With PBE, we obtain for Ga₂Ni₂FeLu₁₂ (space group No. 139) a volume of 23.7 Å³/atom.

With PBE+U, we obtain for CrAgNaO₃ (space group No. 70) a formation energy of -1.54 eV/atom.

Calculations on Zn₅HgSe₃Te₃ (space group No. 156) with HSEsol yield a theoretical band gap of 0.38 eV.

Calculations on RuWO5 (space group I4mm) with LDA yield a density of states within about 0.4 eV of the Fermi level of 0.611 states/eV per atom and a largest spin moment on one atom of 0.000 μB.

Calculations on AlGaO₃ (space group No. 160) ((11-20) in-plane biaxial strain of -0.8%) with HSE06@PBE yield a theoretical smallest direct gap of 4.736 eV. Experimentally, AlGaO3 (alloy, R-3c) has a band gap of 6.45 eV (film, XPS energy-loss onset).

With PBE+D3(BJ), we obtain for Pt₂VSe₆ (space group No. 12) a volume of 20.0 Å³/atom.

With PET-OMat-S (machine-learned potential), we obtain for Y2InN3 (space group P-3m1) (remark: without LO-TO splitting) a highest zone-center phonon frequency of 546 cm-1.

With PBEsol, we obtain for HfNbSe4 (space group R-3m) (at 6 GPa) a volume of 18.7 Å³/atom.

Calculations on cubic perovskite barium ruthenium trioxide with r2SCAN yield a bulk modulus of 172 GPa.

Calculations on perovskite sodium magnesium trifluoride (space group No. 62) with PBEsol yield a static dielectric constant of 7.6.

With LDA, we obtain for Cu (copper) (space group No. 225) a density of states within about 0.2 eV of the Fermi level of 0.304 states/eV per atom and a mean Fermi velocity of 10.87 10⁵ m/s.

With LDA, we obtain for K (elemental potassium) (space group No. 225) a density of states within about 0.2 eV of the Fermi level of 0.733 states/eV per atom, a mean Fermi velocity of 8.078 10⁵ m/s and an energy relative to the bcc structure of -3.67 meV/atom.

With PBE, we obtain for SnSi₅C₄Ge₂ (space group No. 156) (+2.4% [1-100] uniaxial strain, lateral dimensions fixed) (remark: doubtful) an energy relative to the unstrained cell of 4.333 meV/atom.

Calculations on Ti3VS5Se3 (space group P3m1) with PBE+D3(BJ) yield a formation energy of -1.09 eV/atom.

With PBE, we obtain for ordered Sn₀.₂₅Ge₀.₁₂₅Si₀.₆₂₅ (space group No. 6) (remark: doubtful: the gap is so narrow that the bands may be inverted) a mean electron effective mass of 0.15 m_e.

Calculations on a sheet of GeBi₂Te₄ (strained +1% along both in-plane axes) with HSE06 yield a theoretical smallest direct gap of 0.911 eV.

With r2SCAN+rVV10, we obtain for Pb₂ZrTiO₆ (lead zirconate titanate 50/50) (space group No. 25) a theoretical band gap of 2.69 eV.

With MACE-MPA-0 (machine-learned potential), we obtain for Ti₂WV₂C₅ (space group No. 166) a bulk modulus of 323 GPa.

With PBEsol, we obtain for NbZrHfN₃ (space group No. 107) (+3% equibiaxial strain in (001), other strain components zero) a density of states within about 0.2 eV of the Fermi level of 0.397 states/eV per atom, an energy relative to the unstrained cell of 42.77 meV/atom and a mean in-plane stress, positive in tension of 19.19 GPa.

With PBE, we obtain for TaAlCa₂O₆ (space group No. 123) a lowest optical phonon at the zone centre (negative if imaginary) of -72.72 cm⁻¹.

With PET-OMat-S (machine-learned potential), we obtain for In3Al5P8 (space group Cm) a volume of 22.8 Å³/atom.

With PBE, we obtain for Co₆W₇B₈ (space group No. 175) a largest spin moment on one atom of 0.000 μB.

Calculations on AlGaIn₂Sb₄ (space group No. 8) with vdW-DF (remark: doubtful: so small a gap may close between the k-points) yield a theoretical band gap of 0.09 eV.

Calculations on TiCu₄S₄ (space group No. 121) (at p = 10 GPa) with HSE03 yield a theoretical smallest direct gap of 2.564 eV.